{"compound": "cubic scandium gallium oxide (ScGaO3)", "space_group": "Pm-3m, #221", "method": "DFT-PBEsol", "frequency of the lowest Γ-point optical mode (negative values denote imaginary frequencies) [cm-1]": -260.4}
{"compound": "cubic MgRh2Al intermetallic", "space_group": "Fm-3m, #225", "method": "PW91", "frequency of the lowest Γ-point optical mode (negative values denote imaginary frequencies) [cm-1]": 187.7}
{"compound": "Mo4InSe8", "space_group": "F-43m", "system": "+3% uniaxial strain along [110]", "method": "HSEsol", "remark": "doubtful: the cells may differ in a second way, such as a distortion that only some of them made, so their differences needn't come from the stated change", "magnetic moment [μ_B/atom]": 0.08}
{"compound": "monoclinic NaSbBr2Cl2", "space_group": "Pm, #6", "system": "+3% (100) biaxial strain, out-of-plane dimension fixed", "method": "PBE+D3(BJ)", "theoretical minimum direct band gap [eV]": 2.107}
{"compound": "trigonal Hg3S2Te", "space_group": "P3m1, #156", "method": "PET-OMat-S (machine-learned potential)", "frequency of the lowest Γ-point optical mode (negative values denote imaginary frequencies) [cm-1]": 17.46}
{"compound": "orthorhombic ordered Na0.5Li0.5Si", "space_group": "Imm2, #44", "system": "3 GPa", "method": "DFT-PBE", "d_max from Na to its first coordination shell [angstrom]": 3.047, "volume change [%]": -15.01}
{"compound": "orthorhombic cesium selenide (Cs2Se3)", "space_group": "Cmc21, #36", "method": "DFT-r2SCAN", "volume [Å³/atom]": 38.9, "experimental value": "volume 37.86 Å³/atom (diffraction)"}
{"compound": "rhombohedral Nb2CN", "space_group": "R-3m, #166", "system": "+1% isotropic strain within the (10-10) plane", "method": "DFT (LDA)", "electronic density of states near the Fermi level (within about 0.2 eV) [states/eV per atom]": 0.319, "average electron speed at the Fermi level [10⁵ m/s]": 7.252}
{"compound": "trigonal ordered In1.25Al0.75NP", "space_group": "P3m1, #156", "system": "+2% isotropic strain within the (0001) plane", "method": "DFT-r2SCAN", "⟨σ_∥⟩ (tension positive) [GPa]": 3.330}
{"compound": "tetragonal Ce2GaSb4As", "space_group": "I4mm, #107", "system": "-2.4% isotropic strain within the (001) plane", "method": "DFT-PBEsol", "volume [Å³/atom]": 23.1}
{"compound": "wurtzite GaSb", "system": "[1-100], [11-20] shear strain component = +3.38%", "method": "r2SCAN+D3(BJ)", "ΔE vs. the undeformed cell [meV per atom]": 3.672, "shear stress τ [GPa]": 1.227}
{"compound": "orthorhombic ordered TaSi0.75Ge0.25", "space_group": "Cmmm, #65", "method": "PET-OMAD-S (machine-learned potential)", "frequency of the lowest Γ-point optical mode (negative values denote imaginary frequencies) [cm-1]": -93.79}
{"compound": "lanthanum niobium selenide (LaNbSe6)", "system": "two-dimensional crystal", "method": "DFT-PBE", "heat of formation [eV per atom]": -0.85}
{"compound": "tetrataenite (NiFe)", "system": "10 GPa", "method": "DFT-PBEsol", "length of lattice vector a [angstrom]": 2.429, "cell length c [angstrom]": 3.495, "ρ [g/cm3]": 9.227, "mean NN distance [angstrom]": 2.429, "shortest Ni–neighbor distance in the first coordination shell [angstrom]": 2.429, "d_max from Ni to its first coordination shell [angstrom]": 2.450, "experimental value": "NiFe (P4/mmm) at ambient pressure: a = 2.533, c = 3.582 Å (diffraction); NiFe (tetrataenite, P4/mmm) at ambient pressure: density 8.275 g/cm³ (calculated from cell)"}
{"compound": "Cs2Pb2Cl3Br3", "space_group": "P-4m2", "system": "at 1 GPa", "method": "PBE+D3", "CBM effective mass [m₀]": 0.20}
{"compound": "tetragonal BaZnAsF", "space_group": "P4/nmm, #129", "system": "uniaxial strain ε = -2.4% along [100]", "method": "PET-OMAD-S+D3(BJ) (machine-learned potential)", "ΔE vs. the undeformed cell [meV per atom]": 3.426, "uniaxial stress (tension positive) [GPa]": -2.282}
{"compound": "L12 YAl3", "method": "DFT-PBE", "B_0 [GPa]": 75}
{"compound": "cuprite Cu2O", "method": "DFT-r2SCAN", "Poisson's ratio from the Hill-averaged bulk and shear moduli": 0.467, "v_L (polycrystal) [km s⁻¹]": 4.790, "aggregate shear-wave velocity V_S [km s⁻¹]": 1.185, "Θ_D (elastic) [K]": 172.0, "experimental value": "Poisson's ratio 0.453 (Cu2O type, 293 K, Hill average from single-crystal elastic constants, ultrasonic pulse), longitudinal speed of sound 4.5 km/s (single crystal), Debye temperature 188 K"}
{"compound": "orthorhombic strontium zinc sulfide (Sr2ZnS3)", "space_group": "Pnma, #62", "system": "-2.4% isotropic strain within the (001) plane", "method": "DFT-PBE", "CBM effective mass [m₀]": 0.47}
{"compound": "tetragonal lithium chromium indium fluoride (LiCr2InF8)", "space_group": "I422, #97", "system": "-2.4% isotropic strain within the (001) plane", "method": "DFT-PBE", "magnetic moment [μ_B/atom]": 0.67}
{"compound": "ordered W0.5Mo0.5Te2", "system": "two-dimensional crystal, uniaxial strain ε_xx = +3%, x ∥ shortest lattice vector", "method": "DFT-PBE", "in-plane lateral strain [%]": -0.665}
{"compound": "tetragonal lanthanum bismuth aluminum oxide (La2BiAlO6)", "space_group": "P4/mmm, #123", "method": "PET-OMat-S (machine-learned potential)", "remark": "without LO-TO splitting", "highest optical phonon frequency at Γ [cm-1]": 774}
{"compound": "orthorhombic Mg2ZrSiO6", "space_group": "Pmm2, #25", "system": "using the Mg2ZrTiO6 cell parameters", "method": "HSEsol", "theoretical minimum direct band gap [eV]": 4.476}
{"compound": "monoclinic ordered AlTa0.5Nb0.5O4", "space_group": "Cm, #8", "system": "+2% isotropic strain within the (010) plane", "method": "DFT-PBE", "directionally averaged hole effective mass (harmonic mean) [m₀]": 3.175, "ΔE vs. the undeformed cell [meV per atom]": 9.528, "⟨σ_∥⟩ (tension positive) [GPa]": 6.300}
{"compound": "rhombohedral ordered CdSe0.5Te0.5", "space_group": "R3m, #160", "method": "PBE+D3(BJ)", "volume [Å³/atom]": 32.0}
{"compound": "orthorhombic Co5Rh intermetallic", "space_group": "Pmm2, #25", "system": "using the Ru5Rh cell parameters", "method": "DFT-r2SCAN", "magnetic moment [μ_B/atom]": 1.79}
{"compound": "orthorhombic HfSi2O6", "space_group": "C222, #21", "method": "DFT-r2SCAN", "CBM effective mass [m₀]": 0.56}
{"compound": "TaC", "space_group": "P3m1", "method": "PET-OMAD-S (machine-learned potential)", "heat of formation [eV per atom]": -0.06, "experimental value": "TaC (Fm-3m): formation enthalpy -34 kcal/mol (298 K)"}
{"compound": "alpha-BeO", "method": "SevenNet-l3i5 (machine-learned potential)", "volume [Å³/atom]": 7.0, "experimental value": "volume 6.90 Å³/atom (diffraction)"}
{"compound": "MnZrO3", "space_group": "R-3", "method": "DFT-PBEsol", "maximum spin magnetic moment on a single atom [Bohr magnetons]": 4.283}
{"compound": "Al3AsSb2", "space_group": "I-4m2", "method": "PBEsol+D3(BJ)", "CBM effective mass [m₀]": 0.16}
{"compound": "rhombohedral barium aluminum zirconium oxide (BaAl2ZrO6)", "space_group": "R32, #155", "system": "6 GPa", "method": "GLLB-SC", "theoretical band gap [eV]": 5.58}